Task: estimate the GGA-PBE result for AgF3 in Cmmm.
Answer: calculated band gap 0.0 eV

Task: estimate the r²SCAN result for IrOs3Lu2 in P63/mmc.
Answer: calculated band gap 0.0 eV

Task: estimate the r2SCAN+rVV10 result for Rb2PdS6 in I4/m.
Answer: calculated band gap 1.4 eV

In the lab, AlZr2 (phase not stated) shows a band gap of 0 eV (metallic, no gap).
Task: estimate the GGA-PBEsol result for AlZr2 in I4/mmm.
Answer: calculated band gap 0.0 eV

As measured, Tl3PS4 (Pnma) has a band gap of 2.0 eV (from S K emission and absorption edges, error 0.2 eV, X-ray emission and absorption).
Q: What does r2SCAN+rVV10 give for Tl3PS4 in P-421c?
A: The calculated band gap is 2.1 eV.

Q: What does r²SCAN give for TaMnCo2 in Fm-3m?
A: The calculated band gap is 0.0 eV.

In the lab, TlGaTe2 (I4/mcm) shows a band gap of 0.84 eV (thermal gap from electrical transport).
Q: What does G0W0 with spin-orbit coupling give for TlGaTe2 in I4/mcm?
A: The calculated band gap is 1.1 eV.

Task: estimate the HSE result for VCsF3 in P63/mmc.
Answer: calculated band gap 3.6 eV

Experimentally, NbNdBa2O6 (C2/m) has a band gap of 3.9 eV (nanostructure, UV-visible absorption).
Q: What does GGA-PBE give for NbNdBa2O6 in I4/m (spin polarization neglected) (remark: 4f levels left out)?
A: The calculated band gap is 3.1 eV.

Task: estimate the r2SCAN+rVV10 result for Pb2HgO2Cl2 in C2/m.
Answer: calculated band gap 2.6 eV

When NbLaO4 (C2/c) is measured, the band gap is 4.35 eV (monoclinic fergusonite, powder, UV-vis diffuse reflectance).
Task: estimate the r²SCAN result for fergusonite NbLaO4.
Answer: calculated band gap 4.3 eV

Task: estimate the HSEsol result for K2BrCl in Cmc21.
Answer: calculated band gap 5.8 eV

Task: estimate the r2SCANh result for ZnBeSe2 in C222.
Answer: calculated band gap 3.7 eV

Q: What does r2SCAN+rVV10 give for HfThBr2Cl6 in C2?
A: The calculated band gap is 2.4 eV.

Task: estimate the HSE result for β-ZnP2O6.
Answer: calculated band gap 7.0 eV

Experiment gives GaLiO2 (Pna21) a band gap of 5.2 eV.
Q: What does r2SCAN+U+rVV10 give for GaLiO2 in Pnma (spin polarization neglected)?
A: The calculated band gap is 4.5 eV.

Task: estimate the r²SCAN result for Pb2Mg2LaNa in P4/nmm.
Answer: calculated band gap 0.0 eV

Task: estimate the r²SCAN result for Ni2Ba15P2 in Immm.
Answer: calculated band gap 0.0 eV

Q: What does LAK give for ZnMgBaP2 in P3m1?
A: The calculated band gap is 1.5 eV.

Task: estimate the HSE result for NbTaLi6S8 in F-43m.
Answer: calculated band gap 3.9 eV

Task: estimate the HSE result for TaLiF6 in Fm-3m.
Answer: calculated band gap 8.6 eV

Task: estimate the r2SCAN+rVV10 result for In2CaTe2I2 in P3m1 (spin polarization neglected).
Answer: calculated band gap 1.5 eV

Q: What does HSE give for InAgOCl2 in Pmmn?
A: The calculated band gap is 1.3 eV.

Task: estimate the HSE result for Mg2CaTeO6 in P-1.
Answer: calculated band gap 4.8 eV